Q: What does r2SCAN give for Pu$_{3}$AgRb$_{4}$O$_{12}$ [#229]?
A: The volume is 16.1 Å3/atom.

Q: What does r2SCAN+rVV10 give for C$_{8}$H$_{9}$BrOS [#2]?
A: The volume is 10.1 Å3/atom.
As measured, it has a volume of 10.85 Å³/atom (296 K, diffraction).

Task: estimate the r2SCAN+rVV10 result for Rb2NaLiS2 [Ibam].
Answer: volume 25.2 Å3/atom

Task: estimate the r2SCAN result for GaPt$_{14}$Mn [#38].
Answer: volume 15.3 Å3/atom

Task: estimate the r2SCAN+rVV10 result for BaGdAgSe3 [Cmcm].
Answer: volume 27.0 Å3/atom

Task: estimate the r2SCAN result for Bi3BS6 [Cmc21].
Answer: volume 23.3 Å3/atom

Q: What does r2SCAN give for Co$_{3}$Sr$_{3}$N$_{5}$ [#2]?
A: The volume is 14.3 Å3/atom.

Task: estimate the r2SCAN result for Mg2RhPt [Fm-3m].
Answer: volume 15.0 Å3/atom